Calculated properties

trigonal Al<sub>2</sub>Nb<sub>3</sub>Ti<sub>3</sub>C<sub>4</sub> in P3m1, under uniaxial strain of -2% in the [11-20] direction
functional: DFT-PBE
density of states N(E) averaged over approximately E<sub>F</sub> ± 0.4 eV: 0.314 states/eV per atom

ThCoGa4 in Cmcm, -1.5% uniaxial strain along [001]
functional: DFT-PBEsol
remark: doubtful: the k-mesh, or the interpolation on it, may be too coarse
density of states N(E) averaged over approximately E<sub>F</sub> ± 0.4 eV: 0.417 states/eV per atom

orthorhombic Al<sub>2</sub>TaTi in Amm2, biaxial ε<sub>∥</sub> = +1%, (010) plane
functional: DFT-PBEsol
density of states N(E) averaged over approximately E<sub>F</sub> ± 0.4 eV: 0.663 states/eV per atom
elastic strain energy: 2.908 meV atom⁻¹
avg. in-plane stress (+ = tension): 3.003 GPa

Ni2GeSi in P21/m
functional: DFT (LDA)
density of states N(E) averaged over approximately E<sub>F</sub> ± 0.4 eV: 0.275 states/eV per atom

triclinic GaAlNAs in P1, Cm chemical order, 67% hetero-pairs
functional: AM05
density of states N(E) averaged over approximately E<sub>F</sub> ± 0.4 eV: 0.131 states/eV per atom

hexagonal Nb<sub>5</sub>N<sub>6</sub> in P6<sub>3</sub>/mcm
functional: RPBE
remark: doubtful: the average over energy may be far from the value at the Fermi level itself, and can even change the other way
density of states N(E) averaged over approximately E<sub>F</sub> ± 0.4 eV: 0.294 states/eV per atom

monoclinic W<sub>2</sub>NbTaAs<sub>8</sub> in Cm
functional: DFT (r2SCAN)
density of states N(E) averaged over approximately E<sub>F</sub> ± 0.4 eV: 0.319 states/eV per atom

rhombohedral As<sub>2</sub>AlN<sub>3</sub> in R3
functional: DFT (LDA)
density of states N(E) averaged over approximately E<sub>F</sub> ± 0.4 eV: 0.285 states/eV per atom

trigonal As<sub>2</sub>PBr in P3m1
functional: revTPSS
density of states N(E) averaged over approximately E<sub>F</sub> ± 0.4 eV: 0.338 states/eV per atom

TaNbW2Se8 in P-6m2
functional: vdW-DF-C09
density of states N(E) averaged over approximately E<sub>F</sub> ± 0.4 eV: 0.382 states/eV per atom

Nb3MoSi8 in P2/m
functional: LAK
density of states N(E) averaged over approximately E<sub>F</sub> ± 0.4 eV: 0.262 states/eV per atom

Ta2Nb2S5Te3 in Cm
functional: r2SCAN+D3(BJ)-ATM
remark: doubtful
density of states N(E) averaged over approximately E<sub>F</sub> ± 0.4 eV: 0.679 states/eV per atom

TaTi2IrO8 in Pmmm
functional: BLYP
density of states N(E) averaged over approximately E<sub>F</sub> ± 0.4 eV: 0.299 states/eV per atom

Mo3ReS8 in Pmm2, -0.5% uniaxial strain along [100]
functional: PBE+D3(BJ)
density of states N(E) averaged over approximately E<sub>F</sub> ± 0.4 eV: 0.237 states/eV per atom
elastic strain energy: 0.291 meV atom⁻¹
σ (uniaxial, tension positive): -0.929 GPa

trigonal Sn<sub>2</sub>PdAu in P-31m, under 2 GPa
functional: WC
remark: doubtful
density of states N(E) averaged over approximately E<sub>F</sub> ± 0.4 eV: 0.353 states/eV per atom

Sr3CoIrO6 in R-3c
functional: DFT-PBEsol
density of states N(E) averaged over approximately E<sub>F</sub> ± 0.4 eV: 0.480 states/eV per atom
DOS spin polarization near E<sub>F</sub>: -55.26 %
highest spin moment of any atom: 2.612 Bohr magnetons
experimental value: ordered moment = 3.6 μB (for Co, 4 K, neutron powder diffraction)

monoclinic MoW<sub>3</sub>Se<sub>2</sub>Te<sub>6</sub> in Pm, biaxial ε<sub>∥</sub> = -0.5%, (001) plane
functional: rVV10
density of states N(E) averaged over approximately E<sub>F</sub> ± 0.4 eV: 0.288 states/eV per atom

cubic Ti<sub>2</sub>MgO<sub>4</sub> in Fd-3m, under 2.5 GPa
functional: RPBE
density of states N(E) averaged over approximately E<sub>F</sub> ± 0.4 eV: 0.584 states/eV per atom

trigonal Al<sub>6</sub>Zr<sub>3</sub>Hf<sub>3</sub>C<sub>10</sub> in P3m1, under 10 GPa
functional: PW91
density of states N(E) averaged over approximately E<sub>F</sub> ± 0.4 eV: 0.087 states/eV per atom

hexagonal SbB<sub>5</sub>N<sub>6</sub> in P-6m2
functional: RPBE
density of states N(E) averaged over approximately E<sub>F</sub> ± 0.4 eV: 0.155 states/eV per atom

tetragonal CoCdO<sub>2</sub> in P-4m2, under uniaxial strain of +1% in the [110] direction
functional: DFT-PBE
remark: doubtful
density of states N(E) averaged over approximately E<sub>F</sub> ± 0.4 eV: 0.484 states/eV per atom

tetragonal ordered Hf<sub>0.375</sub>Ti<sub>0.625</sub>N in P4mm
functional: BLYP
density of states N(E) averaged over approximately E<sub>F</sub> ± 0.4 eV: 0.419 states/eV per atom

trigonal Al<sub>2</sub>Pd<sub>9</sub>Ge in P-3m1
functional: DFT-PBEsol
remark: doubtful
density of states N(E) averaged over approximately E<sub>F</sub> ± 0.4 eV: 0.609 states/eV per atom

trigonal Sn<sub>4</sub>InAu<sub>3</sub> in P-3m1, biaxial ε<sub>∥</sub> = -1.5%, (11-20) plane
functional: DFT-PBEsol
density of states N(E) averaged over approximately E<sub>F</sub> ± 0.4 eV: 0.413 states/eV per atom
elastic strain energy: 2.332 meV atom⁻¹
avg. in-plane stress (+ = tension): -1.014 GPa

Mo3ReS7Te in Cm, +2.25% biaxial strain in the (100) plane
functional: revTPSS
density of states N(E) averaged over approximately E<sub>F</sub> ± 0.4 eV: 0.254 states/eV per atom

monoclinic Ti<sub>3</sub>ZrHf<sub>2</sub>N<sub>6</sub> in Cm
functional: DFT-PBEsol
density of states N(E) averaged over approximately E<sub>F</sub> ± 0.4 eV: 0.365 states/eV per atom

monoclinic ZnNiO<sub>2</sub> in Cm
functional: DFT-PBEsol
remark: not the ground state
density of states N(E) averaged over approximately E<sub>F</sub> ± 0.4 eV: 0.664 states/eV per atom
highest spin moment of any atom: 1.227 Bohr magnetons

monoclinic Ti<sub>2</sub>WHfO<sub>8</sub> in Pm, biaxial ε<sub>∥</sub> = +0.5%, (001) plane
functional: DFT-PBEsol
remark: doubtful
density of states N(E) averaged over approximately E<sub>F</sub> ± 0.4 eV: 0.424 states/eV per atom

orthorhombic Co<sub>12</sub>W<sub>2</sub>TaTi in Amm2, biaxial ε<sub>∥</sub> = -1.5%, (001) plane
functional: DFT (LDA)
density of states N(E) averaged over approximately E<sub>F</sub> ± 0.4 eV: 0.950 states/eV per atom

orthorhombic Ta<sub>2</sub>TiC<sub>3</sub> in Cmcm
functional: DFT-PBEsol
remark: doubtful
density of states N(E) averaged over approximately E<sub>F</sub> ± 0.4 eV: 0.305 states/eV per atom

monoclinic TaCu<sub>3</sub>As<sub>2</sub>I<sub>2</sub> in Cm
functional: DFT-PBE
density of states N(E) averaged over approximately E<sub>F</sub> ± 0.4 eV: 0.303 states/eV per atom

tetragonal NbZrHf<sub>2</sub>S<sub>8</sub> in P-4m2
functional: DFT (LDA)
remark: doubtful
density of states N(E) averaged over approximately E<sub>F</sub> ± 0.4 eV: 0.319 states/eV per atom